Compound, Symmetry, System, Method, Remark, Result, expt.
La2Rh4FeAs3, P-4m2, -, PBEsol+DMFT, -, calculated band gap 0.00 eV, -
delafossite copper aluminum dioxide, R-3m, -2% strain applied along the [0001] axis, HSE06, -, "calculated smallest direct gap 4.029 eV; hole mass (harmonic mean over directions) 2.816 m_e; energy relative to the unstrained cell 7.474 meV/atom; uniaxial stress, positive in tension -11.47 GPa", "unstrained CuAlO2 (delafossite 3R, R-3m): hole mass = 0.6 m_e (single crystal, in the basal plane, 300 K, ARPES)"
tetragonal Pb₂RuTaO₆, P4/mmm, +2% isotropic strain within the (110) plane, HSE06, -, net magnetic moment 0.10 μB per atom, -
orthorhombic BaCaSnAs₂, Cmc2₁, -, BLYP, -, hole mass (harmonic mean over directions) 0.292 m_e, -
monoclinic C₈H₂₄In₂N₂, P2₁/c, lattice fixed to that of C₈H₂₄Al₂N₂, HSE06+D3, -, calculated band gap 5.48 eV, -
triclinic C₆H₄F₈N₂O₆, P-1, +0.8% isotropic strain within the (100) plane, HISS, doubtful, hole mass (harmonic mean over directions) 6.858 m_e, -
orthorhombic ScMnPb, Pnma, -, vdW-DF-cx, -, density of states within about 0.4 eV of the Fermi level 0.943 states/eV per atom; largest spin moment on one atom 3.157 μB, -
trigonal Ni₂Ag₂In₅Bi, P3m1, "ε_biax = +3% in the (0001) plane, all other strains zero", BEEF-vdW, -, density of states within about 0.2 eV of the Fermi level 0.505 states/eV per atom, -